Calculated properties

1. calcium chloride (Fm-3m), +3% equibiaxial strain in (001), other strain components zero: HSE06+D3(BJ) calculated smallest direct gap 6.180 eV [experimental value: unstrained CaCl2 (Pnnm): band gap 10.5 eV (single crystal, XPS and quantum yield)]
2. MgSnO2 (P4mm): LDA calculated smallest direct gap 1.882 eV
3. CuPt-ordered GaAlAs2: PBEsol calculated smallest direct gap 0.815 eV
4. Zn2STe (Cm): PBEsol calculated smallest direct gap 0.474 eV
5. LaYGeI2 (R3m), +3% biaxial strain in the (0001) plane: GW (G₀W₀@PBE) calculated smallest direct gap 1.070 eV
6. ZnTeMoO6, nanosheet: r2SCAN calculated smallest direct gap 3.550 eV
7. Dion–Jacobson rubidium lanthanum tantalate, +3% biaxial strain parallel to (110): HSE06@PBE calculated smallest direct gap 4.267 eV
8. tantalum pentoxide (I4/mmm): PBEsol calculated smallest direct gap 1.590 eV [experimental value: Ta2O5 (Amm2): band gap 4.0 eV (powder, diffuse reflectance)]